Simulation summary

## CrLi<sub>2</sub>O<sub>3</sub> [Ama2, #40], double counting: following, kelvin: 600
PBEsol+DMFT at 600 K, paramagnetic results
gap of the paramagnet by DMFT: 1.1 eV
paramagnet's largest lasting local moment along one axis by DMFT: 2.0 μB
largest instantaneous local moment along one axis by DMFT: 2.31 μB

## WMn<sub>3</sub>O<sub>6</sub> [R3, #146], double counting: following, kelvin: 600
PBEsol+DMFT at 600 K, paramagnetic results
gap of the paramagnet by DMFT: 2.8 eV
paramagnet's largest lasting local moment along one axis by DMFT: 4.8 μB
largest instantaneous local moment along one axis by DMFT: 4.85 μB

## ferric oxychloride [Pmmn, #59], double counting: following, kelvin: 600
PBEsol+DMFT at 600 K, paramagnetic results
gap of the paramagnet by DMFT: 4.0 eV
paramagnet's largest lasting local moment along one axis by DMFT: 4.7 μB
largest instantaneous local moment along one axis by DMFT: 4.74 μB
measured: FeOCl (Pmmn): band gap 1.9 eV

## NbMnBr<sub>6</sub> [R3, #146], double counting: following, kelvin: 600
PBEsol+DMFT at 600 K, paramagnetic results
gap of the paramagnet by DMFT: 0.0 eV
paramagnet's largest lasting local moment along one axis by DMFT: 4.8 μB
largest instantaneous local moment along one axis by DMFT: 4.84 μB

## ferrous oxide [Immm, #71], double counting: following, kelvin: 600
PBEsol+DMFT at 600 K, paramagnetic results
gap of the paramagnet by DMFT: 2.4 eV
paramagnet's largest lasting local moment along one axis by DMFT: 3.9 μB
largest instantaneous local moment along one axis by DMFT: 3.87 μB

## FeSr<sub>2</sub>O<sub>4</sub> [Cmce, #64], double counting: following, kelvin: 600
PBEsol+DMFT at 600 K, paramagnetic results
gap of the paramagnet by DMFT: 0.0 eV
paramagnet's largest lasting local moment along one axis by DMFT: 3.8 μB
largest instantaneous local moment along one axis by DMFT: 3.92 μB

## Mn<sub>2</sub>BaP<sub>2</sub> [I4/mmm, #139], double counting: following, kelvin: 600
PBEsol+DMFT at 600 K, paramagnetic results
gap of the paramagnet by DMFT: 0.0 eV
paramagnet's largest lasting local moment along one axis by DMFT: 4.4 μB
largest instantaneous local moment along one axis by DMFT: 4.43 μB

## cobalt metaborate [C2/c, #15], double counting: following, kelvin: 600
PBEsol+DMFT at 600 K, paramagnetic results
gap of the paramagnet by DMFT: 5.7 eV
paramagnet's largest lasting local moment along one axis by DMFT: 2.9 μB
largest instantaneous local moment along one axis by DMFT: 2.91 μB

## MnCs<sub>2</sub>Cl<sub>5</sub> [P4/mmm, #123], double counting: following, kelvin: 600
PBEsol+DMFT at 600 K, paramagnetic results
gap of the paramagnet by DMFT: 0.4 eV
paramagnet's largest lasting local moment along one axis by DMFT: 4.1 μB
largest instantaneous local moment along one axis by DMFT: 4.16 μB

## MnP-type ferrous sulfide [Pnma, #62], double counting: following, kelvin: 600
PBEsol+DMFT at 600 K, paramagnetic results
gap of the paramagnet by DMFT: 0.7 eV
paramagnet's largest lasting local moment along one axis by DMFT: 3.7 μB
largest instantaneous local moment along one axis by DMFT: 3.71 μB
measured: FeS (P-62c): band gap 0.1 eV (p-type)

## V<sub>2</sub>MnO<sub>4</sub> [Fd-3m, #227], double counting: following, kelvin: 600
PBEsol+DMFT at 600 K, paramagnetic results
gap of the paramagnet by DMFT: 0.8 eV
paramagnet's largest lasting local moment along one axis by DMFT: 4.8 μB
largest instantaneous local moment along one axis by DMFT: 4.82 μB

## Pr2Fe2O3Se2 [I4/mmm], double counting: following, kelvin: 600
PBEsol+DMFT at 600 K, paramagnetic results
remark: 4f levels left out; 4f moments left out
gap of the paramagnet by DMFT: 2.1 eV
paramagnet's largest lasting local moment along one axis by DMFT: 3.8 μB
largest instantaneous local moment along one axis by DMFT: 3.82 μB

## Na2MgFeO4 [P2/c], double counting: following, kelvin: 600
PBEsol+DMFT at 600 K, paramagnetic results
gap of the paramagnet by DMFT: 1.0 eV
paramagnet's largest lasting local moment along one axis by DMFT: 3.9 μB
largest instantaneous local moment along one axis by DMFT: 4.00 μB

## MnB<sub>2</sub>O<sub>4</sub> [I-4, #82], double counting: following, kelvin: 600
PBEsol+DMFT at 600 K, paramagnetic results
gap of the paramagnet by DMFT: 6.7 eV
paramagnet's largest lasting local moment along one axis by DMFT: 4.9 μB
largest instantaneous local moment along one axis by DMFT: 4.88 μB

## CrBeCl<sub>4</sub> [P4<sub>2</sub>/mcm, #132], double counting: following, kelvin: 600
PBEsol+DMFT at 600 K, paramagnetic results
gap of the paramagnet by DMFT: 2.0 eV
paramagnet's largest lasting local moment along one axis by DMFT: 4.0 μB
largest instantaneous local moment along one axis by DMFT: 4.03 μB

## TcY<sub>2</sub>S<sub>4</sub> [Cmc2<sub>1</sub>, #36], double counting: following, kelvin: 600
PBEsol+DMFT at 600 K, paramagnetic results
gap of the paramagnet by DMFT: 0.0 eV
mass enhancement by DMFT: 1.7
electronic heat capacity coefficient γ by DMFT, per formula unit: 29.7 mJ/(mol K²)
paramagnet's largest lasting local moment along one axis by DMFT: 0.7 μB
largest instantaneous local moment along one axis by DMFT: 1.62 μB

## Ni<sub>2</sub>SeBr<sub>2</sub> [P-3m1, #164], double counting: following, kelvin: 600
PBEsol+DMFT at 600 K, paramagnetic results
gap of the paramagnet by DMFT: 2.7 eV
paramagnet's largest lasting local moment along one axis by DMFT: 1.8 μB
largest instantaneous local moment along one axis by DMFT: 1.86 μB

## Mn<sub>7</sub>Sr<sub>7</sub>O<sub>19</sub> [P2/m, #10], double counting: following, kelvin: 600
PBEsol+DMFT at 600 K, paramagnetic results
gap of the paramagnet by DMFT: 1.2 eV
paramagnet's largest lasting local moment along one axis by DMFT: 3.8 μB
largest instantaneous local moment along one axis by DMFT: 3.93 μB

## BaFeTeO6 [C2], double counting: following, kelvin: 600
PBEsol+DMFT at 600 K, paramagnetic results
gap of the paramagnet by DMFT: 0.8 eV
paramagnet's largest lasting local moment along one axis by DMFT: 3.9 μB
largest instantaneous local moment along one axis by DMFT: 3.99 μB

## lithium nickelate [C2/m, #12], double counting: following, kelvin: 600
PBEsol+DMFT at 600 K, paramagnetic results
gap of the paramagnet by DMFT: 0.0 eV
paramagnet's largest lasting local moment along one axis by DMFT: 1.0 μB
largest instantaneous local moment along one axis by DMFT: 1.34 μB
measured: LiNiO2 (R-3m): band gap 0.4 eV (powder)

## Na2CoTe2 [Ibam], double counting: following, kelvin: 600
PBEsol+DMFT at 600 K, paramagnetic results
gap of the paramagnet by DMFT: 1.7 eV
paramagnet's largest lasting local moment along one axis by DMFT: 2.8 μB
largest instantaneous local moment along one axis by DMFT: 2.84 μB